Computed values

| Crystal | Symmetry | Method | Remark | V/N [Å3/atom] | experiment |
|---|---|---|---|---|---|
| LaSnBi2 | C2/m | PET-OMat-S (machine-learned potential) | - | 30.4 | - |
| pyrite PdN2 | Pa-3 | GGA-PBEsol | - | 9.5 | - |
| Y2S2Te | Immm | DFT-LDA | - | 28.2 | - |
| 2H-WSe2 | P63/mmc | PET-OMat-S+D3(BJ) (machine-learned potential) | - | 20.0 | volume = 20.26 Å³/atom (diffraction) |
| corundum-type Ti₂O₃ | - | SevenNet-l3i5 (machine-learned potential) | - | 10.6 | volume = 10.44 Å³/atom (diffraction) |
| Al₆NiCo₃W₆ | P6̄ | SevenNet-0 (machine-learned potential) | - | 14.5 | - |
| Na₅HCl₂F₂ | C2/m | GGA-PBEsol | - | 16.6 | - |
| Hf₃Se₄Te₂ | C2/m | r2SCAN+D3(BJ) | - | 27.5 | - |
| V₂Sr₃O₈ | R3̄m | PET-OMat-S (machine-learned potential) | - | 14.7 | volume = 14.10 Å³/atom (diffraction) |
| GaCoZr₄ | P4/mcc | PET-OMat-S (machine-learned potential) | - | 19.5 | - |
| BeZn2CdSeTe3 | Cm | GGA-PBEsol | - | 26.3 | - |
| CoFe₅Hf₆ | Immm | GGA-PBEsol | - | 14.9 | - |
| Be₄SiC₃N₈ | C2 | PET-OMAD-S+D3(BJ) (machine-learned potential) | - | 6.6 | - |
| FeCaGe₂O₆ | C2/c | r²SCAN | - | 12.0 | - |
| Sn₃Ge₄ | C2/m | r²SCAN | - | 27.9 | - |
| RuKO₃ | R3̄m | r²SCAN | - | 14.2 | - |
| ZnCd₃S₃Se | Pmm2 | r²SCAN | - | 24.7 | - |
| CuNiF₆ | R3̄ | r²SCAN | doubtful | 10.8 | - |
| Au2In2SnBi | Cm | HSEsol | - | 24.6 | - |
| NiCo₂TiSi₂ | P2₁/m | GGA-PBEsol | - | 11.6 | - |
| AlInBP₃ | Cm | GGA-PBEsol | - | 18.4 | - |
| Ru₂HfSr₃O₉ | P3̄m1 | SevenNet-0 (machine-learned potential) | - | 13.1 | - |
| Mo₅V₆Ti | Cmmm | r2SCAN+SOC | - | 14.4 | - |
| rutile TiO₂ | P4₂/mnm | r²SCAN | - | 10.4 | volume = 10.41 Å³/atom (diffraction) |
| Ga2SeS4 | I4/m | HSE | - | 22.5 | - |
| BaSr2Ag6 | P6/mmm | GGA-PBEsol | - | 26.4 | - |
| Sn₃HgSbP | P2₁/m | GGA-PBEsol | - | 26.3 | - |
| Ag₅Pt₃Ni | Imm2 | EAM (force field) | - | 15.3 | - |
| Bi₂CdCa₂ | Cmc2₁ | HSE | - | 31.6 | - |
| Ta3Nb5Pb | Imm2 | HSE | - | 18.7 | - |
| HfPo | P6₃/mmc | PET-MAD-S 1.6 (machine-learned potential) | - | 25.3 | volume = 23.95 Å³/atom (diffraction) |
| TiSe | Cmme | r2SCAN+D3(BJ) | - | 18.1 | TiSe (P63/mmc): volume = 17.06 Å³/atom (diffraction) |